Calculated properties

We ran ωB97X on rhombohedral lead hafnium oxide (R-3c, no. 167) (remark: doubtful: the step to a band edge, which was taken from another method's bands, may not hold here) and found that its calculated bandgap is 8.57 eV. When PbHfO3 (perovskite, Pbam) is measured, the band gap is 3.4 eV (optical measurement). When a neutral Al-on-Y antisite (site 2 of 2) in monoclinic Al1 N6 Sc3 Y2 (Pm, no. 6) (24-atom simulation cell, with respect to the elemental phases) is calculated with PET-MAD-S 1.6 (machine-learned potential), the formation energy E_f is 1.54 eV. We ran LDA on cubic Cd6 Ru1 (Fm-3m, no. 225) and found that its electronic density of states near the Fermi level (within about 0.4 eV) is 0.420 states/eV per atom. When rhombohedral Cd1 Mg1 Te5 Zn3 (R3m, no. 160) is calculated with PET-OMat-S+D3(BJ) (machine-learned potential), the average volume per atom is 30.4 Å3/atom. When the (110) face of monoclinic Ba1 Ca8 Sr4 (C2/m, no. 12) (5.2 Å slab) is calculated with r2SCAN+SOC (remark: doubtful: it includes the strain energy of another functional's geometry), the surface energy is 0.46 J/m2. We ran N12 on an Au-on-In substitution in rh-diindium trioxide (doped with 3.57% gold) and found that its cell spin magnetic moment is 2 μ_B and its maximum site-projected spin moment is 0.791 μ_B. When the (100) face of tetragonal Ba1 Ga1 Zn3 (I4mm, no. 107) (9.0 Å slab) is calculated with r2SCAN, the work function is 3.41 eV. We ran TASK on the (010) face of orthorhombic As1 Ir1 Te1 (Pca21, no. 29) (12.3 Å slab) and found that its ionisation energy is 4.93 eV. We ran PBEsol on a Br-on-O substitution (2-fold site) in benitoite-type BaSi4O9 (1-in-18 replacement) (remark: doubtful: the cell isn't fully relaxed) and found that its cell spin magnetic moment is 1 μ_B and its maximum site-projected spin moment is 0.099 μ_B. When a neutral In-site vacancy in hexagonal Al1 In1 S3 (P63/mmc, no. 194) (30-atom simulation cell, with respect to the elemental phases) is calculated with r2SCAN, the formation energy E_f is 5.50 eV. We ran r2SCAN+rVV10 on the (110) face of cubic Co1 Sc1 (Pm-3m, no. 221) (6.5 Å slab) and found that its work function is 4.06 eV. When a Ga-on-Si substitution (site 2 of 3) in trigonal C2 Si1 V1 (P3m1, no. 156) (1-in-12 replacement) is calculated with HSE06, the electronic density of states near the Fermi level (within about 0.4 eV) is 0.225 states/eV per atom. When trigonal Fe4 Mo1 Ta1 (P-3m1, no. 164) is calculated with PET-OMat-S (machine-learned potential) (remark: without LO-TO splitting), the highest-frequency Γ mode without LO–TO splitting is 355 cm⁻¹. When a Zn-on-B substitution in a sheet of uranyl metaborate (1-in-6 replacement) is calculated with LDA+U, the cell spin magnetic moment is 1 μ_B and the maximum site-projected spin moment is 0.273 μ_B. When a C-on-N substitution in hexagonal Ga1 N2 Zr3 (P63/mmc, no. 194) (1-in-12 replacement) is calculated with HSE06, the electronic density of states near the Fermi level (within about 0.4 eV) is 0.366 states/eV per atom. We ran HSE06 on the (100) surface of V3Ga2 (P4/mbm) (13.0 Å film) and found that its electronic density of states near the Fermi level (within about 0.2 eV) is 0.460 states/eV per atom.